CeNi4Cd (F-43m): calculated and measured properties

Volume. Calculations give 14.83 Å³/atom with PBE, 14.71 Å³/atom with PET-OMat-S (machine-learned potential) and 14.33 Å³/atom with r2SCAN. Experiment gives 14.72 Å³/atom (diffraction).

Lattice constant a. Calculations give 7.088 Å with PBE. In the lab it is 7.069 Å (diffraction).